First-principles data

Within PBEsol, monoclinic MgZnIn$_2$As$_2$Se$_2$ (Pm) is found to have an energy of mixing from ZnInAsSe and MgInAsSe in the R3m structure of 2.761 meV/atom. Within r2SCAN, the (110) surface of HgTl (Pm-3m) (8.0 Å film) is found to have a surface energy of 0.29 J/m2. Within HISS, the (100) surface of YPd2Zn4 (P42/mnm) (11.0 Å film) (remark: doubtful: it includes the strain energy of another functional's geometry) is found to have a surface energy of 1.54 J/m2. Within r2SCAN+rVV10, a sheet of Pb4O2SBr2 (C2/m) (2 layers) is found to have an electron affinity of 3.52 eV. Within HISS, the (001) facet of triclinic Cd$_2$CuP$_2$O$_8$ (P$\bar{1}$) (6.5 Å film) is found to have a magnetic moment of 0.08 μB/atom. A neutral Va$_\text{Te}$ center (next to 3 La, 1 Sc and 2 Y) in monoclinic La$_3$Y$_2$ScTe$_6$ (C2/m) (36-atom cell) was studied in r2SCAN, where its mean outward shift of the defect site's first shell of neighbours equals -0.072 Å and its largest shift of a host atom equals 0.136 Å. Within HSE06, monoclinic K$_2$AuI$_5$ (C2/m) is found to have a computed band gap of 1.08 eV. The (100) facet of orthorhombic ZrMoSi (Pnma) (6.9 Å film) was studied in HISS (remark: doubtful: it includes the strain energy of another functional's geometry), where its surface energy equals 3.29 J/m2. A neutral Te vacancy (next to 3 Cu and 1 Mn) in SrCuMnTe3 (P21/m) (24-atom cell) was studied in PBEsol+DMFT, where its largest lasting moment of a d shell in the paramagnet equals 4.045 μB and its largest instantaneous moment of a d shell equals 4.134 μB. Within PBEsol+D3(BJ), a Cd$_\text{In}$ center in monoclinic Ag$_3$In (C2/m) (1 in 8) (remark: doubtful: it includes the strain energy of another functional's geometry) is found to have a substitution energy of 0.04 eV. A Bi$_\text{Ge}$ center (site 1 of 3) in orthorhombic La$_2$Ni$_3$RhGe$_4$ (C222) (1 in 12) was studied in r2SCAN, where its density of states within about 0.4 eV of the Fermi level equals 0.618 states/eV per atom. rhombohedral Ag$_4$GeSb$_3$Te$_8$ (R$\bar{3}$m) was studied in MACE-MPA-0 (machine-learned potential), where its bulk modulus equals 45 GPa. The (11$\bar{2}$0) facet of trigonal SrAg$_2$SeTe (P3m1) (9.0 Å film) was studied in MS0 (remark: doubtful: it includes the strain energy of another functional's geometry), where its surface energy equals 0.37 J/m2. The (11-20) surface of Sc2Pd3Sn2 (R3m) (4.5 Å film) was studied in HSE06, where its computed band gap equals 0.00 eV. Within r2SCAN+D3(BJ)-ATM+SOC, a Sr$_\text{Ca}$ center in tetragonal BaCaIr$_2$N$_2$ (P$\bar{4}$m2) (1 in 4) (remark: doubtful: it includes the strain energy of another functional's geometry) is found to have a substitution energy of 0.32 eV. Within r2SCAN, a (100) film of In8Al (about 10 Å thick) is found to have a work function of 3.85 eV. Within HSE06, the (001) facet of orthorhombic BaCaSn (Pnma) (9.6 Å film) is found to have a mean distance to the nearest neighbour of 3.283 Å, a distance between the film's outermost nuclei of 8.379 Å and a shortest distance between two atoms of 3.166 Å. Within r2SCAN+D3(BJ), monoclinic Ta$_2$Se$_3$S$_3$ (Pm) is found to have a formation energy of -0.88 eV/atom. Within r2SCAN, a neutral As$_\text{P}$ center in orthorhombic Rb$_2$AsP$_2$ (Fmmm) (50-atom cell) is found to have a mean outward shift of the defect site's first shell of neighbours of 0.073 Å and a largest shift of a host atom of 0.081 Å. A P$_\text{Te}$ center (site 1 of 2) in monoclinic Sc$_5$BiTe$_4$ (C2/m) (1 in 12) was studied in r2SCAN+SOC, where its density of states within about 0.4 eV of the Fermi level equals 0.607 states/eV per atom. The (101) facet of tetragonal Ag$_4$Cu (P4/nmm) (11.3 Å film) was studied in GAM (remark: doubtful: it includes the strain energy of another functional's geometry), where its surface energy equals 0.80 J/m2. Within HSE06, a neutral Va$_\text{O}$ center (3-fold site) in monoclinic K$_3$AlO$_3$ (C2/m) (28-atom cell) is found to have a computed widest gap near the Fermi level of 2.593 eV and a computed gap between filled and empty levels of 2.593 eV. N substituting for S (next to 2 Hf and 1 V) in Hf2ZrVS8 (P2/m) (1 in 16) was studied in PBEsol+DMFT, where its largest lasting moment of a d shell in the paramagnet equals 0.988 μB and its largest instantaneous moment of a d shell equals 1.895 μB. Within r2SCAN+rVV10, cubic barium calcium tungstate is found to have a volume of 14.7 Å³/atom. Experiment gives Ba2CaWO6 (I4/m) a volume of 14.81 Å³/atom (diffraction). The (100) facet of monoclinic Pd$_3$Cu$_7$ (C2/m) (19.3 Å film) was studied in HSE06, where its computed band gap equals 0.00 eV. Within r2SCAN+D3(BJ), triclinic ZrMo$_3$S$_7$Cl (P1) (close pair) is found to have a density of states within about 0.4 eV of the Fermi level of 0.161 states/eV per atom and an interaction energy of the pair (negative for attraction) of 0.398 eV. A Sn$_\text{W}$ center in hexagonal WRh$_3$ (P6$_3$/mmc) (1 in 6) was studied in r2SCAN, where its lattice constant a equals 5.475 Å, its lattice constant c equals 4.375 Å, its mean distance from the doped site to its 12 nearest neighbours equals 2.764 Å and its change in volume per atom equals 1.103 %. The (11$\bar{2}$0) facet of rhombohedral CoNi$_3$Cu$_3$ (R3m) (6.2 Å film) was studied in r2SCAN, where its magnetic moment equals 0.59 μB/atom. A film, in (10$\bar{1}$1) orientation, of Ta$_2$W$_3$Mo$_2$ (about 11 Å thick (on the ordered crystal's own axes)) was studied in HSE06, where its density of states within about 0.2 eV of the Fermi level equals 0.518 states/eV per atom. Within HSE06, a Zr$_\text{La}$ center in tetragonal LaIrAl$_6$ (P4/mmm) (1 in 4) is found to have a substitution energy of 1.76 eV. Within HSE06+D3(BJ), a nanosheet of tetragonal V$_2$Se (P4/nmm) (2 layers) is found to have a density of states within about 0.2 eV of the Fermi level of 0.575 states/eV per atom. Within LDA, a Se$_\text{Te}$ center (6-fold site) in orthorhombic potassium tritelluride (K$_2$Te$_3$) (Pnma) (1 in 24) (remark: doubtful: it includes the strain energy of another functional's geometry) is found to have a substitution energy of -0.01 eV.